Computed values

Q: What does DFT (PBEsol) give for a sheet of WMo2ReSe8?
A: The calculated energy gap is 0.00 eV.

Q: What does r²SCAN+rVV10 give for SnAsF (P3m1, trigonal) (pressure: 2 GPa)?
A: The calculated energy gap is 0.00 eV.

Q: What does r²SCANh give for Ba₂ZrSnO₆ (P4/mmm, tetragonal) (pressure: 8 GPa)?
A: The calculated energy gap is 5.43 eV.
When BaZr0.5Sn0.5O3 (alloy, Pm-3m) at ambient pressure is measured, the band gap is 4.2 eV (UV-vis diffuse reflectance at room temperature).

Task: estimate the DFT-LDA result for ordered Cd₀.₅Zn₀.₅O (Pmc2₁, orthorhombic) (uniaxial [100] strain of +0.5%).
Answer: calculated energy gap 0.00 eV

Task: estimate the DFT (PBEsol) result for Sr2H3NO6 (P-62m).
Answer: calculated energy gap 2.73 eV

Q: What does PBE+D3 give for SrCeO3 (P3m1) (+2.4% biaxial strain in the (0001) plane, other dimensions held)?
A: The calculated energy gap is 1.75 eV.

Q: What does mBJ give for ZnTe (R3m)?
A: The calculated energy gap is 2.53 eV.
Experiment gives ZnTe (F-43m) a band gap of 2.26 eV.

Task: estimate the PBE0@PBE result for ZrSi₂O₆ (C222, orthorhombic) (+4.5% shear deformation between [001] and [100]).
Answer: calculated energy gap 7.46 eV

Task: estimate the HSE06 hybrid DFT result for CSiO₄ (P-3m1, trigonal).
Answer: calculated energy gap 3.80 eV

Q: What does vdW-DF2 give for ordered MoSe₁.₅Te₀.₅ (Imm2, orthorhombic) (under biaxial strain of +1.5% in the (010) plane, other dimensions fixed)?
A: The calculated energy gap is 0.55 eV.
In the lab, MoSe1.5Te0.5 (alloy, P63/mmc) shows an optical gap of 1.42 eV (1 layer, photoluminescence peak).

Q: What does r2SCAN meta-GGA give for potassium hexafluoromolybdate(III) (K₃MoF₆) (Fm-3m, cubic)?
A: The calculated energy gap is 2.29 eV.

Task: estimate the HSE06@PBE result for a 2D sheet of Bi₂SeTe₂ (uniaxial strain εyy = -1%, y in-plane and ⊥ shortest lattice vector) (remark: doubtful: the k-points may have missed a band edge, or a crossing of bands).
Answer: calculated energy gap 1.50 eV

Q: What does r2SCAN meta-GGA give for WC-type molybdenum monophosphide (under biaxial strain of -3% in the (0001) plane, other dimensions fixed)?
A: The calculated energy gap is 0.00 eV.
As measured, unstrained MoP (P-6m2) has a band gap of 0 eV (a metal, no gap).

Task: estimate the HSE06@PBE result for ordered Cd₀.₅Mg₀.₅S₀.₅Te₀.₅ (R3m, rhombohedral) (+3% (10-10) biaxial strain).
Answer: calculated energy gap 1.11 eV

Q: What does HSE06@PBE give for a 2D sheet of Sn₃PbO₄ (uniaxial strain εyy = -1.6%, y in-plane and ⊥ shortest lattice vector)?
A: The calculated energy gap is 3.61 eV.

Q: What does r2SCAN meta-GGA give for zinc-blende GaSb (F-43m)?
A: The calculated energy gap is 0.39 eV.
Measurements on it find a band gap of 0.72 eV (zinc blende, 300 K, optical absorption).

Task: estimate the HSE06 hybrid DFT result for MoSeTe (R3m, rhombohedral).
Answer: calculated energy gap 0.99 eV

Task: estimate the GFN1-xTB (tight binding) result for ordered Sn₀.₀₆₂₅Ge₀.₅₆₂₅Si₀.₃₇₅ (P3m1, trigonal) (uniaxial [0001] strain of +0.5%) (remark: doubtful: so small a gap may close between the k-points).
Answer: calculated energy gap 0.03 eV

Q: What does GLLB-SC give for cubic aluminum monophosphide?
A: The calculated energy gap is 2.78 eV.
In the lab, AlP (F-43m) shows a band gap of 2.5 eV (300 K).

Q: What does DFT (PBEsol) give for a sheet of VFeCl6?
A: The calculated energy gap is 0.00 eV.

Task: estimate the DFT (PBEsol) result for TaVO₅ (P2/m, monoclinic) (lattice fixed to that of TaNbO₅) (remark: doubtful: the gap is so narrow that the bands may be crossed or inverted).
Answer: calculated energy gap 0.10 eV

Task: estimate the DFT-LDA result for Sb₂B₃As₅ (Fmm2, orthorhombic) (pressure: 0.5 GPa).
Answer: calculated energy gap 0.00 eV

Task: estimate the DFT-LDA result for BaTaO3 (Pm-3m).
Answer: calculated energy gap 0.00 eV

Q: What does optB86b-vdW give for Zn₂ScAl₃O₈ (R-3m, rhombohedral) (+1.6% (0001) biaxial strain)?
A: The calculated energy gap is 3.58 eV.